Simulation summary

At the PET-OMAD-S (machine-learned potential) level, GeIr3PdSi (space group Pmma) (under 12 GPa pressure) shows a mean atomic volume of 13.5 Å³ per atom.

At the DFT-PBE level, AgCo2Cu2 (space group R-3m) (+2.4% equibiaxial strain in (0001)) shows a mean atomic volume of 13.2 Å³ per atom.

At the DFT-PBE level, tungsten trioxide (space group Cmcm) shows a mean atomic volume of 14.4 Å³ per atom. When WO3 (P21/c) is measured, the volume is 13.22 Å³/atom (diffraction).

At the PBE+U level, K3GdV2O8 (space group P-3m1) shows a mean atomic volume of 17.6 Å³ per atom.

At the rev-vdW-DF2 level, CdHg2Te4Zn (space group Pmm2) (uniaxial strain ∥ [001]: -1.2%) shows a mean atomic volume of 34.6 Å³ per atom.

At the DFT-PBEsol level, Ge4NiPd2Pt (space group Pm) (-4.5% equibiaxial strain in (001)) shows a mean atomic volume of 14.7 Å³ per atom.

According to PET-OMat-S (machine-learned potential), CdTe2Zn (space group R3m) (+2% equibiaxial strain in (0001)) has a mean atomic volume of 33.8 Å³ per atom.

At the DFT-PBE level, Au2FeNi4 (space group R-3m) shows a mean atomic volume of 13.4 Å³ per atom.

According to MACE-MPA-0 (machine-learned potential), LaO2TeTi (space group P4/mmm) has a mean atomic volume of 19.0 Å³ per atom.

At the PET-OMAD-S (machine-learned potential) level, cubic perovskite cesium lead bromide shows a mean atomic volume of 40.5 Å³ per atom. As measured, it has a volume of 40.45 Å³/atom (diffraction).

According to Tersoff (force field), GeSi5 (space group Pmma) (uniaxial strain ∥ [010]: -1.6%) has a mean atomic volume of 20.3 Å³ per atom.

According to DFT-PBEsol, Ni3Tl2S2 (space group R-3m) (-1.5% biaxial strain in the (10-10) plane) has a mean atomic volume of 16.4 Å³ per atom.

At the DFT-PBEsol level, K2O3PbSn (space group C2) (-1% equibiaxial strain in (001)) shows a mean atomic volume of 20.6 Å³ per atom.

At the PBE+U level, Cr6O16Sr4Te (space group C2) shows a mean atomic volume of 17.6 Å³ per atom.

At the SevenNet-l3i5 (machine-learned potential) level, AlB2N3 (space group Imm2) shows a mean atomic volume of 7.4 Å³ per atom.

According to r2SCAN+rVV10, TiMo3Se8 (space group Imm2) has a mean atomic volume of 21.0 Å³ per atom.

According to PET-OMat-S (machine-learned potential), rock-salt lead telluride (space group Fm-3m) (+1.6% equibiaxial strain in (111)) has a mean atomic volume of 35.9 Å³ per atom. In the lab, unstrained PbTe (Fm-3m) shows a volume of 33.73 Å³/atom (diffraction).

At the DFT-PBE level, Al3B4N6P (space group Imm2) shows a mean atomic volume of 8.6 Å³ per atom.

At the MACE-MPA-0+D3(BJ) (machine-learned potential) level, Al4As3Sb (space group P-43m) shows a mean atomic volume of 24.0 Å³ per atom.

According to DFT-PBEsol, NbSi4Ti2Zr (space group Pmm2) (under 2.5 GPa pressure) has a mean atomic volume of 15.1 Å³ per atom.

At the DFT-PBEsol level, CsNaF2 (space group R-3m) shows a mean atomic volume of 18.8 Å³ per atom.

At the DFT-r2SCAN level, Al5BN3P3 (space group Cm) shows a mean atomic volume of 13.9 Å³ per atom.

According to DFT-PBEsol, AuNi (space group P4/nmm) has a mean atomic volume of 13.7 Å³ per atom.

At the PBEsol+D3 level, zinc silicon nitride (space group R3m) (under 9 GPa pressure) shows a mean atomic volume of 9.9 Å³ per atom.